{"formula": "hexagonal PdLi2", "sg": "#191", "xc": "PET-MAD-S 1.6 (machine-learned potential)", "remark": "without LO-TO splitting", "maximum zone-center phonon frequency (no LO-TO splitting) [cm-1]": 476}
{"formula": "trigonal Ga4TeSe2S", "sg": "#156", "case": "-4.5% biaxial strain in the (0001) plane", "xc": "PET-MAD-S 1.6+D3(BJ) (machine-learned potential)", "remark": "without LO-TO splitting", "maximum zone-center phonon frequency (no LO-TO splitting) [cm-1]": 355}
{"formula": "trigonal CSi3", "sg": "#156", "xc": "DFT (PBEsol)", "remark": "without LO-TO splitting", "maximum zone-center phonon frequency (no LO-TO splitting) [cm-1]": 705}
{"formula": "4H-germanium", "experimental value": "Ge (diamond type, Fd-3m): highest zone-centre phonon 301 cm⁻¹ (Raman scattering)", "xc": "PET-OMAD-S (machine-learned potential)", "remark": "without LO-TO splitting", "maximum zone-center phonon frequency (no LO-TO splitting) [cm-1]": 284}
{"formula": "Hf2SnSiO8", "sg": "I-4m2", "xc": "SevenNet-0 (machine-learned potential)", "remark": "without LO-TO splitting", "maximum zone-center phonon frequency (no LO-TO splitting) [cm-1]": 911}
{"formula": "tetragonal TiHfN2F2", "sg": "#115", "xc": "SevenNet-l3i5 (machine-learned potential)", "remark": "without LO-TO splitting", "maximum zone-center phonon frequency (no LO-TO splitting) [cm-1]": 595}
{"formula": "rhombohedral yttrium oxide", "sg": "#167", "experimental value": "Y2O3 (Ia-3): highest zone-centre phonon 592 cm⁻¹ (powder, Raman)", "xc": "DFT (PBEsol)", "remark": "without LO-TO splitting", "maximum zone-center phonon frequency (no LO-TO splitting) [cm-1]": 578}
{"formula": "NiCuIn2", "sg": "P2/m", "xc": "MACE-MPA-0 (machine-learned potential)", "remark": "without LO-TO splitting", "maximum zone-center phonon frequency (no LO-TO splitting) [cm-1]": 215}
{"formula": "chernovite-(Y) (yttrium arsenate)", "case": "-0.8% uniaxial strain along [100]", "experimental value": "unstrained YAsO4 (I41/amd): highest zone-centre phonon 888 cm⁻¹ (powder, Raman)", "xc": "DFT (PBE)", "remark": "without LO-TO splitting", "maximum zone-center phonon frequency (no LO-TO splitting) [cm-1]": 843}
{"formula": "cubic mercury telluride", "sg": "#216", "experimental value": "HgTe (zinc blende, F-43m): highest zone-centre phonon 116 cm⁻¹ (film, 1.5 K, resonant Raman scattering)", "xc": "DFT (PBEsol)", "remark": "without LO-TO splitting", "maximum zone-center phonon frequency (no LO-TO splitting) [cm-1]": 109}
{"formula": "SnGe", "sg": "P63mc", "case": "+1.2% uniaxial strain along [0001]", "xc": "GFN1-xTB (tight binding)", "remark": "without LO-TO splitting", "maximum zone-center phonon frequency (no LO-TO splitting) [cm-1]": 234}
{"formula": "ScInAl2N4", "sg": "I-4", "xc": "MACE-MPA-0 (machine-learned potential)", "remark": "without LO-TO splitting", "maximum zone-center phonon frequency (no LO-TO splitting) [cm-1]": 659}
{"formula": "cubic CsPbCl3", "sg": "Pm-3m", "case": "+0.8% biaxial strain in the (001) plane", "xc": "SevenNet-0 (machine-learned potential)", "remark": "without LO-TO splitting", "maximum zone-center phonon frequency (no LO-TO splitting) [cm-1]": 107}
{"formula": "trigonal GeSi3", "sg": "#156", "case": "+1.6% uniaxial strain along [0001], other dimensions held", "experimental value": "Si0.75Ge0.25 (diamond-type random alloy, Fd-3m): highest zone-centre phonon 502 cm⁻¹ (film, 300 K, Raman scattering)", "xc": "DFT (PBE)", "remark": "without LO-TO splitting", "maximum zone-center phonon frequency (no LO-TO splitting) [cm-1]": 475}
{"formula": "EuIn2Al2", "sg": "Imm2", "xc": "SevenNet-l3i5 (machine-learned potential)", "remark": "without LO-TO splitting", "maximum zone-center phonon frequency (no LO-TO splitting) [cm-1]": 285}
{"formula": "tetragonal Mg4SSeTe2", "sg": "#111", "xc": "PET-OMat-S+D3(BJ) (machine-learned potential)", "remark": "without LO-TO splitting", "maximum zone-center phonon frequency (no LO-TO splitting) [cm-1]": 310}
{"formula": "monoclinic GeSi7", "sg": "#6", "xc": "DFT-LDA", "remark": "without LO-TO splitting", "maximum zone-center phonon frequency (no LO-TO splitting) [cm-1]": 508}
{"formula": "tetragonal Al2InNP2", "sg": "#119", "xc": "DFT-LDA", "remark": "without LO-TO splitting", "maximum zone-center phonon frequency (no LO-TO splitting) [cm-1]": 490}
{"formula": "cubic Cs4NBr", "sg": "#215", "xc": "PET-OMat-S (machine-learned potential)", "remark": "without LO-TO splitting", "maximum zone-center phonon frequency (no LO-TO splitting) [cm-1]": 193}
{"formula": "SiGe", "sg": "R-3m", "case": "+2% biaxial strain in the (0001) plane", "experimental value": "Si0.5Ge0.5 (diamond-type random alloy, Fd-3m): highest zone-centre phonon 490 cm⁻¹ (film, 300 K, Raman scattering)", "xc": "GFN1-xTB (tight binding)", "remark": "without LO-TO splitting", "maximum zone-center phonon frequency (no LO-TO splitting) [cm-1]": 399}
{"formula": "orthorhombic NbTaP2", "sg": "#44", "case": "-1% uniaxial strain along [010]", "xc": "DFT (PBEsol)", "remark": "without LO-TO splitting", "maximum zone-center phonon frequency (no LO-TO splitting) [cm-1]": 401}
{"formula": "rhombohedral Al7Ag", "sg": "#166", "xc": "EAM (force field)", "remark": "without LO-TO splitting", "maximum zone-center phonon frequency (no LO-TO splitting) [cm-1]": 300}
{"formula": "indium monoselenide", "case": "2D sheet", "xc": "PET-OMAD-S (machine-learned potential)", "remark": "without LO-TO splitting", "maximum zone-center phonon frequency (no LO-TO splitting) [cm-1]": 223}
{"formula": "trigonal SnHfS2Se2", "sg": "#156", "case": "-1.5% uniaxial strain along [11-20]", "xc": "SevenNet-l3i5+D3(BJ) (machine-learned potential)", "remark": "without LO-TO splitting", "maximum zone-center phonon frequency (no LO-TO splitting) [cm-1]": 318}